Simulation summary

[LDA] hexagonal ErSi₂ [P6/mmm] (remark: not the ground state): total magnetic moment per atom = 0.71 μB per atom
[LDA] rhombohedral Se₆TiVZr [R3]: total magnetic moment per atom = 0.12 μB per atom
[PBEsol] Gd3Cu2AgO6 [C2/m]: total magnetic moment per atom = 1.75 μB per atom
[revTPSS] Ti3Pt2Au [P4/mmm], on the lattice of Sc3Pt2Au: total magnetic moment per atom = 0.39 μB per atom
[MS2] rhombohedral AlMnRu₂ [R3̄m]: total magnetic moment per atom = 0.00 μB per atom
[PBEsol] tetragonal Al₂FeRh₃ [P4/mmm]: total magnetic moment per atom = 0.69 μB per atom
[LDA] Co4CuAgAl2 [Cmmm]: total magnetic moment per atom = 0.50 μB per atom
[HSE06] rhombohedral Ba₃NiO₄ [R3̄c], -2.4% uniaxial strain along [11-20]: total magnetic moment per atom = 0.25 μB per atom
[LDA] Ni3Fe [I4/mmm]: total magnetic moment per atom = 1.15 μB per atom [lab value: Ni3Fe (Pm-3m): saturation moment per atom = 1.183 μB (magnetic induction)]
[PBEsol] rhombohedral Na₂NiO₂ [R3̄m]: total magnetic moment per atom = 0.26 μB per atom
[PBEsol+SOC] monoclinic Fe₂Mn₂PdPt [P2/m] (remark: not the ground state): total magnetic moment per atom = 2.21 μB per atom
[r²SCAN] tetragonal MoSi₆Zr [P4/mmm]: total magnetic moment per atom = 0.06 μB per atom
[TM] tetragonal LaMnSi [P4/nmm], on the lattice of LaMnGe: total magnetic moment per atom = 0.63 μB per atom [lab value: unstrained LaMnSi (PbFCl type, P4/nmm): saturation moment per atom = 0.08 μB]
[LDA+U] trigonal CoO₆PbRu [P312], at 8 GPa: total magnetic moment per atom = 0.12 μB per atom
[r²SCAN+D3(BJ)] hexagonal As₂VZr [P6₃mc] (remark: not the ground state): total magnetic moment per atom = 0.55 μB per atom
[HSE06] tetragonal Ba₂F₂OSe₂V₂ [I4/mmm], -0.75% uniaxial strain along [100] (remark: not the ground state): total magnetic moment per atom = 0.67 μB per atom